{"compound": "Na2NiS2", "space_group": "#36", "method": "HSE06 hybrid DFT", "computed least direct gap [eV]": 2.92, "computed band gap with spin-orbit coupling [eV]": 2.39}
{"compound": "K2NaAs", "space_group": "#194", "method": "HSE06 hybrid DFT", "computed least direct gap [eV]": 0.80, "computed band gap with spin-orbit coupling [eV]": 0.73}
{"compound": "CsKGa2Br8", "space_group": "#148", "method": "HSE06 hybrid DFT", "computed least direct gap [eV]": 4.94, "computed band gap with spin-orbit coupling [eV]": 4.78, "computed least direct gap with spin-orbit coupling [eV]": 4.78}
{"compound": "PbGd2Si2S8", "space_group": "#9", "method": "r2SCAN meta-GGA", "computed least direct gap [eV]": 2.42, "computed band gap with spin-orbit coupling [eV]": 2.21}
{"compound": "TlMgPS4", "space_group": "#11", "method": "HSE06 hybrid DFT", "computed least direct gap [eV]": 2.82, "computed band gap with spin-orbit coupling [eV]": 2.65, "computed least direct gap with spin-orbit coupling [eV]": 2.71}
{"compound": "KBa2Ga2F11", "space_group": "#139", "method": "HSE06 hybrid DFT", "computed least direct gap [eV]": 8.71, "computed band gap with spin-orbit coupling [eV]": 8.71}
{"compound": "C10H8N2O7P2Sn3", "space_group": "P-1", "method": "r2SCAN+rVV10", "computed least direct gap [eV]": 2.16, "computed band gap with spin-orbit coupling [eV]": 2.01}
{"compound": "PrSmCl3", "space_group": "#12", "method": "HSE06 hybrid DFT", "remark": "4f levels left out", "computed least direct gap [eV]": 1.12}
{"compound": "Tl2CaF4", "space_group": "#139", "method": "HSE06 hybrid DFT", "computed least direct gap [eV]": 5.09, "computed band gap with spin-orbit coupling [eV]": 4.83, "computed least direct gap with spin-orbit coupling [eV]": 4.89}
{"compound": "BaReH9", "space_group": "P63/mmc", "method": "HSE06 hybrid DFT", "computed least direct gap [eV]": 5.03, "computed band gap with spin-orbit coupling [eV]": 4.75, "computed least direct gap with spin-orbit coupling [eV]": 4.75}
{"compound": "Cs2KLuSb2", "space_group": "#72", "method": "HSE06 hybrid DFT", "computed least direct gap [eV]": 1.92, "computed band gap with spin-orbit coupling [eV]": 1.88, "computed least direct gap with spin-orbit coupling [eV]": 1.88}
{"compound": "Li5Ni7O12", "space_group": "C2", "method": "HSE06 hybrid DFT", "computed least direct gap [eV]": 1.92}
{"compound": "Sr4LaO(BO3)3", "space_group": "#8", "method": "HSE06 hybrid DFT", "computed least direct gap [eV]": 5.72, "computed band gap with spin-orbit coupling [eV]": 5.72}
{"compound": "Ca3Fe2Mo2O12", "space_group": "#1", "method": "HSE06 hybrid DFT", "computed least direct gap [eV]": 3.06}
{"compound": "InSe3", "space_group": "#1", "method": "GW (G₀W₀@r2SCAN)", "computed least direct gap [eV]": 1.74, "quasiparticle weight at valence top": 0.74, "quasiparticle weight at conduction bottom": 0.77, "computed band gap with spin-orbit coupling [eV]": 1.60, "computed least direct gap with spin-orbit coupling [eV]": 1.68}
{"compound": "Cs2TlCa2Cl7", "space_group": "#139", "method": "HSE06 hybrid DFT", "computed least direct gap [eV]": 5.92, "computed band gap with spin-orbit coupling [eV]": 5.34, "computed least direct gap with spin-orbit coupling [eV]": 5.34}
{"compound": "KCaMoCl6", "space_group": "#163", "method": "HSE06 hybrid DFT", "computed least direct gap [eV]": 4.13}
{"compound": "Cs2PuI6", "space_group": "#225", "method": "r2SCAN+rVV10", "computed least direct gap [eV]": 0.66, "computed band gap with spin-orbit coupling [eV]": 0.53}
{"compound": "PbZn2(BO3)2", "space_group": "Pccn", "method": "HSE06 hybrid DFT", "computed least direct gap [eV]": 5.11, "computed band gap with spin-orbit coupling [eV]": 4.88, "computed least direct gap with spin-orbit coupling [eV]": 4.92}
{"compound": "CsIClF", "space_group": "#160", "method": "HSE06 hybrid DFT", "computed least direct gap [eV]": 3.91, "computed band gap with spin-orbit coupling [eV]": 3.54, "computed least direct gap with spin-orbit coupling [eV]": 3.66}
{"compound": "PbFCl-type NdSeF", "method": "HSE06 hybrid DFT", "remark": "4f levels left out", "computed least direct gap [eV]": 1.74}
{"compound": "NaNiPuSe3", "space_group": "#63", "method": "HSE06 hybrid DFT", "computed least direct gap [eV]": 0.14}
{"compound": "In2S3", "space_group": "#109", "method": "HSE06 hybrid DFT", "computed least direct gap [eV]": 2.88, "computed band gap with spin-orbit coupling [eV]": 2.87, "experimental value": "In2S3 (beta, tetragonal, I41/amd): band gap 2.0 eV (single crystal, optical absorption); In2S3 (β, I41/amd): smallest direct gap 2.03 eV (300 K, optical)"}
{"compound": "C15H14N2O3", "space_group": "#9", "method": "r2SCAN+rVV10", "computed least direct gap [eV]": 1.97}
{"compound": "Ag5ScF8", "space_group": "#82", "method": "HSE06 hybrid DFT", "computed least direct gap [eV]": 2.63, "computed band gap with spin-orbit coupling [eV]": 2.41}
{"compound": "C28H20Fe2N4O20Sr", "space_group": "#2", "method": "HSE06 hybrid DFT", "computed least direct gap [eV]": 3.50}
{"compound": "C6H22B10Ge2", "space_group": "#13", "method": "r2SCAN+rVV10", "computed least direct gap [eV]": 5.13}
{"compound": "SrSn3S4", "space_group": "#6", "method": "HSE06 hybrid DFT", "computed least direct gap [eV]": 1.15, "computed band gap with spin-orbit coupling [eV]": 1.04, "computed least direct gap with spin-orbit coupling [eV]": 1.10}
{"compound": "C6H15ClN2S", "space_group": "P-1", "method": "HSE06 hybrid DFT", "computed least direct gap [eV]": 4.46, "computed band gap with spin-orbit coupling [eV]": 4.46}
{"compound": "NaLiY2Te4", "space_group": "#10", "method": "r2SCAN+rVV10", "computed least direct gap [eV]": 1.39, "computed band gap with spin-orbit coupling [eV]": 1.11}
{"compound": "Ag3Sc(AsO4)2", "space_group": "#12", "method": "HSE06 hybrid DFT", "computed least direct gap [eV]": 2.84, "computed band gap with spin-orbit coupling [eV]": 2.61}
{"compound": "C24H24MnN2O8", "space_group": "P-1", "method": "HSE06 hybrid DFT", "computed least direct gap [eV]": 2.70}